Formula; Symmetry; System; Functional; Remark; Result; experiment
EuMnO2; R-3m; +2% biaxial strain in (0001), no Poisson relaxation; PBE; not the ground state; net spin moment 2.9 μB/atom; -
Cr3Si-type V3Ge; -; -4.5% biaxial strain parallel to (001); r2SCAN; -; average volume per atom 13 Å^3/atom; unstrained V3Ge (Pm-3n): volume = 13.55 Å³/atom (diffraction)
Dy2IrNi; Fm-3m; uniaxial [001] strain of +1.5%; PBEsol; -; "crystal density 12.80 g cm⁻³; average nearest-neighbor distance 2.896 Å; shortest bond length from Ni to its first coordination sphere 2.896 Å; d_max from Ni to its first coordination shell 2.896 Å; average Poisson strain -0.469 %"; -
ScGaO3; R32; +1.2% biaxial strain parallel to (0001); PBE; -; "unit-cell edge length a 5.263 Å; unit cell dimension c 13.95 Å; crystal density 4.844 g cm⁻³; average nearest-neighbor distance 2.025 Å; shortest bond length from O to its first coordination sphere 1.999 Å; d_max from O to its first coordination shell 2.231 Å"; -
LaPbAlSnO6; F-43m; -; LDA; -; average volume per atom 12 Å^3/atom; -
HgS (mercury sulfide); P6_3mc; starting from P63mc structure 2; r2SCAN; -; "modulus of rigidity (Hill average) 14.50 GPa; VRH Young's modulus 40.16 GPa; C11 79.24 GPa; C12 52.06 GPa; C13 43.09 GPa; C33 88.57 GPa"; -
K2TiF6 (potassium hexafluorotitanate); P-3m1; strained +4.5% in shear between [11-20] and [1-100]; PBEsol; -; "lowest optical phonon frequency at Γ (imaginary shown as negative) 34.02 1/cm; average ε∞ 2.331; direction-averaged n(0) 1.527"; unstrained K2TiF6 (P-3m1): refractive index = 1.475 (at 589 nm)
NaBiF4 (sodium bismuth fluoride); R-3m; -; PBE; -; hole effective mass (harmonic mean over directions) 3.507 m_0; -
SrTiO3 (strontium titanate); P4mm; -; WC; -; calculated energy band gap 1.8 eV; SrTiO3 (Pm-3m): band gap = 3.1 eV (powder, diffuse reflectance)
hexagonal dinickel silicide; -; -; PBEsol; -; near-Fermi-level density of states (DOS, window half-width ≈ 0.2 eV) 0.557 states/eV per atom; -
Cs2PbSnI6; Pmc2_1; +1.5% biaxial strain parallel to (001); HSE06@PBE; -; calculated direct band gap 2.781 eV; Cs2PbSnI6 (alloy, Pnma): band gap = 1.35 eV (film, optical absorption onset)
B2 TaW; -; -; PBEsol; -; bulk elastic modulus 262 GPa; -
Ge2Bi3SbTe8; -; sheet, +1.5% biaxial strain in its plane; HSE06@PBE; -; calculated energy band gap 1.2 eV; -
Ge4S7Se; P3m1; +1% biaxial strain in the (0001) plane; MACE-MPA-0+D3(BJ) (machine-learned potential); -; average volume per atom 20 Å^3/atom; -
MgPbO2; P4mm; -; rev-vdW-DF2; -; average volume per atom 18 Å^3/atom; -
Mg2SnGeN4; Pc; -; PBE; -; average volume per atom 13 Å^3/atom; -